Computed values

compound	space group	system	method	remark	result	experimental value
Au6Na3K3As4	Cm, monoclinic	-	PET-OMat-S (machine-learned potential)	-	wavenumber of the lowest-lying optical phonon at the Brillouin zone centre (negative if imaginary) 24.88 cm^-1	-
NiS	P42/mmc	-	PET-OMat-S (machine-learned potential)	-	elastic stiffness coefficient c44 11.27 GPa; Poisson's ratio (Voigt–Reuss–Hill average) 0.402; polycrystalline longitudinal sound velocity 5.426 km/s; polycrystalline shear wave velocity 2.200 km/s; Debye temperature derived from elastic moduli 295.4 K	NiS (P63/mmc): Debye temperature 373 K (calorimetric, low-temperature heat capacity)
Rb3Sb2Cl9	P321, trigonal	-	DFT (r2SCAN)	-	m_h* (harmonic average over directions) 0.778 m0	-
LuAuGe	P63mc	+0.75% uniaxial strain along [11-20]	revPBE	doubtful	DOS within ~0.2 eV of E_F 0.149 states/eV per atom	-
tetragonal Ru2Si3	P-4c2	-4.5% uniaxial strain along [001]	PET-MAD-S 1.6+D3(BJ) (machine-learned potential)	-	energy relative to the unstrained structure 22.11 meV atom⁻¹; longitudinal stress in uniaxial tension (+) or compression (−) -11.81 GPa	-
TiCrN2	P4/mmm, tetragonal	uniaxial [001] strain of -2%	PET-OMat-S (machine-learned potential)	-	energy relative to the unstrained structure 5.536 meV atom⁻¹; longitudinal stress in uniaxial tension (+) or compression (−) -10.17 GPa	-
CuInTe2	R-3m	-	PET-MAD-S 1.6 (machine-learned potential)	-	B_0 57 GPa	CuInTe2 (chalcopyrite, I-42d): bulk modulus 45.4 GPa
MoHf3N4	R-3m	at 1.5 GPa	DFT-PBE	-	calculated energy gap 0.00 eV	-
Cd5S2SeTe2	R3m	-2.25% uniaxial strain along [0001], other dimensions held	Stillinger-Weber (force field)	-	wavenumber of the lowest-lying optical phonon at the Brillouin zone centre (negative if imaginary) 36.56 cm^-1	-
NbTaAl2O8	Cm, monoclinic	-	MACE-MPA-0 (machine-learned potential)	-	B_0 167 GPa	-
wurtzite GaN	P63mc	started as wurtzite	PBE+D3(BJ)	-	energy relative to the P63mc phase -269.5 meV atom⁻¹	-
ZnCaO2	P3m1, trigonal	-	SevenNet-l3i5 (machine-learned potential)	-	E_form -2.06 eV per atom	-
TiSnPb2S6	Amm2, orthorhombic	-	DFT (r2SCAN)	-	calculated minimum direct band gap 1.639 eV	-
InGa2BN4	Cm	at 5 GPa	DFT-PBEsol	-	d_max from B to its first coordination shell 1.780 Å; volumetric strain -2.564 %	-
Al3P2As	Imm2	+1% uniaxial strain along [001]	AM05	-	volume per atom 21.4 Å³ per atom	-
RhAl	C2/m, monoclinic	-	DFT-PBE	-	volume per atom 14.0 Å³ per atom	-
cubic GeTe	Fm-3m, cubic	-	hybrid DFT (HSE06)	-	calculated energy gap 0.35 eV	GeTe (distorted rock salt, R3m): band gap 0.6 eV
ScLiAg2Cl6	Fm-3m, cubic	external pressure of 6 GPa	DFT-PBEsol	-	m_h* (harmonic average over directions) 1.157 m0	-
CuInBr4	P2/m	-	PBE+D3(BJ)	-	wavenumber of the lowest-lying optical phonon at the Brillouin zone centre (negative if imaginary) 11.46 cm^-1	-
ScBN2	Aem2	on the lattice of GaBN2	r²SCAN+rVV10	doubtful	m_h* (harmonic average over directions) 1.238 m0	-
Fe3Ir2Co3Ga2	P4mm	-	MACE-MPA-0 (machine-learned potential)	-	E_form -0.15 eV per atom	-
Zr3GeO8	I-42m, tetragonal	+1.6% (001) biaxial strain	DFT (LDA)	-	volume per atom 10.8 Å³ per atom	unstrained Zr3GeO8 (I-42m): volume 10.91 Å³/atom (diffraction)
MoSeTe	P2_1/m, monoclinic	-0.8% (001) biaxial strain	PBE+D3(BJ)	-	calculated energy gap 0.00 eV	-
NiWTi2Si4	Pm, monoclinic	-	DFT-PBEsol	-	volume per atom 13.7 Å³ per atom	-